Simulation summary

| Formula | Space group | System | measured | Method | Volume [Å³ per atom] |
|---|---|---|---|---|---|
| InAlO3 | R-3c | - | - | MACE-MPA-0 (machine-learned potential) | 10.3 |
| MoReTe4 | P-6m2 | - | - | rev-vdW-DF2 | 25.5 |
| NbVSr$_{4}$O$_{8}$ | Cmmm | - | - | PBE+U | 14.6 |
| Ga$_{3}$InAl$_{2}$N$_{6}$ | P31m | - | - | PET-OMat-S (machine-learned potential) | 12.0 |
| ordered Sn$_{0.25}$Ge$_{0.125}$Si$_{0.625}$ | Cm | - | - | PBE | 24.4 |
| Ge4SSeTe2 | C2/m | - | - | PBE | 24.2 |
| tantalum pentoxide | I4/mmm | at 4.5 GPa | Ta2O5 (Pmmm) at ambient pressure: volume 12.73 Å³/atom (diffraction) | PET-OMAD-S (machine-learned potential) | 18.3 |
| FeCoPdAu | Pmmm | - | - | PBEsol | 13.5 |
| rutile (titanium dioxide) | - | - | volume 10.39 Å³/atom (300 K, diffraction) | GFN1-xTB (tight binding) | 9.3 |
| ordered SnS$_{1.25}$Se$_{0.75}$ | Cm | +0.8% uniaxial strain along [100] | - | MACE-MPA-0 (machine-learned potential) | 25.4 |
| HfTi3Si8 | C222 | -2.4% biaxial strain in the (001) plane | - | PET-MAD-S 1.6 (machine-learned potential) | 13.9 |
| wurtzite ZnTe | P63mc | - | volume 27.59 Å³/atom (diffraction) | Stillinger-Weber (force field) | 28.4 |
| Tl$_{2}$MgC$_{2}$ | P$\bar{3}$m1 | - | - | PBE | 17.6 |
| 19H-silicon carbide | P3m1 | - | volume 10.34 Å³/atom (diffraction) | Tersoff (force field) | 9.8 |
| tetragonal MnCuAs | P4/nmm | - | - | PBE | 14.5 |
| InCuAg$_{2}$ | P3m1 | at 5 GPa | - | r²SCAN | 16.6 |
| NbSiCSn | R3m | at 3 GPa | - | PET-OMat-S (machine-learned potential) | 16.7 |
| Sn$_{3}$C$_{5}$ | P$\bar{4}$3m | - | - | r²SCAN | 13.0 |
| wurtzite CdTe | P63mc | - | CdTe (F-43m): volume 34.01 Å³/atom (diffraction) | LAK | 37.6 |
| TiGe$_{2}$O$_{6}$ | C2 | -3% biaxial strain in the (010) plane | - | r²SCAN | 14.5 |
| Al$_{2}$NP | P3m1 | - | - | r²SCAN | 14.9 |
| NbNiCu2 | F-43m | - | - | PBE | 13.2 |
| tungsten | - | - | volume 15.85 Å³/atom (diffraction) | PBEsol | 15.7 |
| titanium orthosilicate | P2 | at 5 GPa | - | r²SCAN | 13.7 |